First-principles data

According to DFT (PBEsol), La₄Ga₄O₄Se₃S₅ in Pm has a static εr of 23.0.
At the HSE06 hybrid DFT level, InGa₂Ge in R-3m shows a theoretical bandgap of 0.00 eV.
At the DFT-LDA level, Fe₂CoGe in P4/mmm shows a net magnetic moment μ of 1.31 μ_B/atom. When Fe2CoGe (F-43m) is measured, the saturation moment per atom is 1.35 μB (polycrystal, 5 K, SQUID magnetometry at 5 T).
According to r2SCAN+D3(BJ), hexagonal HgO (under uniaxial strain of +1.6% in the [0001] direction) (remark: without LO-TO splitting) has a highest-frequency Γ mode without LO–TO splitting of 598 cm-1.
According to r2SCAN meta-GGA, K₂RbYI₆ in R3 has a static εr of 5.6.
According to HSE06 hybrid DFT, Pt₂Co₃ in R-3m has a net magnetic moment μ of 1.37 μ_B/atom.
At the HSE06 hybrid DFT level, Fr₂TlInI₃Br in Pm (remark: doubtful: it includes the strain energy of another functional's geometry) shows a ΔE_mix vs. Pm Fr₂Tl₂I₃Br and Pm Fr₂In₂I₃Br of -0.218 meV per atom.
At the MGGAC level, CsRbCd2P2 in P4mm shows a harmonic average of the effective mass of holes over crystal directions of 0.593 m_e.
According to r2SCAN meta-GGA, CsRbAlGaS4 in C2 has an average distance from Al to its 4 nearest neighbors of 2.259 Å and an average distance from Ga to its 4 nearest neighbors of 2.284 Å.
At the r2SCAN meta-GGA level, GaAl₂N₃ in P4/nmm (biaxial ε∥ = -2.4%, (110) plane) (remark: without LO-TO splitting) shows a highest-frequency Γ mode without LO–TO splitting of 880 cm-1.
At the MACE-MPA-0+D3(BJ) (machine-learned potential) level, α-quartz GeO₂ in P3₁21 (under uniaxial strain of -0.8% in the [1-100] direction) shows a total energy per atom referenced to zero strain of 0.158 meV per atom and an applied uniaxial stress (σ > 0 for tension) of -0.463 GPa.
According to r2SCAN+D3(BJ), skippenite (Bi₂Se₂Te) in R-3m (applied [1-100]–[11-20] shear of +3.6%) has a total energy per atom referenced to zero strain of 3.429 meV per atom and a stress in shear of 0.991 GPa.
At the r2SCAN meta-GGA level, MgTe in R3m shows a volume of 33.8 Å^3/atom. In experiments on MgTe (P63mc), the volume is 33.00 Å³/atom (diffraction).
At the vdW-DF-C09 level, Re₂CoSn₃ in Cmmm shows a theoretical bandgap of 0.00 eV.
According to r2SCAN meta-GGA, In₄AlGaP₂As₄ in Cm has an E_f of -0.42 eV/atom.
According to DD-PBE0, In₂GaAlP₄ in Pm (under uniaxial strain of -3% in the [010] direction) has a theoretical bandgap of 1.53 eV. Experiment gives unstrained Al0.25Ga0.25In0.5P (alloy, F-43m) a band gap of 2.25 eV (disordered alloy, at direct-indirect crossover composition).